DFT results

Crystal & Space group & System & measured & Functional & Remark & Result \\
\hline
gallium aluminum nitride (GaAl3N4) & No. 156 & - & GaAl3N4 (alloy, P63mc): band gap = 5.2 eV (film, doped, 295 K, photoluminescence) & GW (G₀W₀@PBE) & - & calculated smallest direct gap 4.836 eV \\
potassium palladium carbide (K2PdC2) & No. 164 & +1.5% uniaxial strain along [0001], other dimensions held & - & PBE & - & mean electron effective mass 0.39 m_e \\
Ta-Pt-Al compound Ta2PtAl5 & No. 123 & - & - & EAM (force field) & doubtful: it relaxed to a cell whose proportions differ from the given one's by over 8% & volume 16.7 Å³/atom \\
Ta3NbC4 & P4/mmm & - & - & PET-OMAD-S (machine-learned potential) & - & elastic constant C44 104.8 GPa; Poisson's ratio (Hill average) 0.284; longitudinal speed of sound in a polycrystal 6.210 km/s; transverse speed of sound in a polycrystal 3.409 km/s; elastic Debye temperature 509.3 K \\